Net moment: calculated and measured

UPt (Cmcm)
- calculated, r2SCAN meta-GGA: 0 μB/atom
- measured: 0.1 μB (saturation moment per atom, CrB type, approximate, magnetization)

Mn3AlC (Pm-3m)
- calculated, r2SCAN meta-GGA: 0 μB/atom
- calculated, DFT (PBEsol): 0.749 μB/atom
- calculated, DFT (PBE): 0.778 μB/atom
- measured: 0.72 μB/atom (extrapolated to 0 K, from the saturation magnetisation, on an induction-melted alloy)

EuMg2Sb2 (P-3m1)
- calculated, DFT (PBE): 1.4 μB/atom
- calculated, DFT (PBEsol): 1.4 μB/atom
- calculated, DFT-LDA: 1.398 μB/atom
- measured: 1.4 μB (saturation moment per atom, trigonal CaAl2Si2-type, single crystal, in a saturating field, 1.8 K, isothermal magnetization up to 5.5 T)

ErPd2Si2 (I4/mmm)
- calculated, r2SCAN meta-GGA: 0.573 μB/atom
- calculated, DFT (PBEsol): 0.504 μB/atom
- calculated, HSE06 hybrid DFT: 0.603 μB/atom
- measured: 1.52 μB (saturation moment per atom, single crystal, in a saturating field, along c, 1.8 K, vibrating-sample magnetometry at 120 kOe along the easy c axis)

Mn5SiB2 (I4/mcm)
- calculated, SCAN+rVV10: 1.154 μB/atom
- calculated, DFT (PBE): 0.955 μB/atom
- calculated, DFT (PBEsol): 0.812 μB/atom
- measured: 0.7664 μB (saturation moment per atom, polycrystal, 5 K, SQUID magnetometry)
- measured: 0.7662 μB (saturation moment per atom, polycrystal, 5 K, SQUID magnetometry)

Y2Co14B (P42/mnm)
- calculated, r2SCAN meta-GGA: 1.274 μB/atom
- measured: 1.08 μB (saturation moment per atom, 295 K)

MnPtGa (P63/mmc)
- calculated, DFT (PBE): 1.103 μB/atom
- calculated, DFT-LDA: 1.064 μB/atom
- calculated, DFT (PBEsol): 1.128 μB/atom
- measured: 0.8767 μB (saturation moment per atom, Ni2In type, powder, 4 K, VSM magnetometry)
- measured: 1.05 μB (saturation moment per atom, Ni2In type, powder, magnetometry)

MnNiSi (Pnma)
- calculated, r2SCAN meta-GGA: 1.017 μB/atom
- calculated, HSE06 hybrid DFT: 1.053 μB/atom
- calculated, DFT (PBE): 0.933 μB/atom
- measured: 0.837 μB (saturation moment per atom, orthorhombic Co2P type, powder, Faraday method)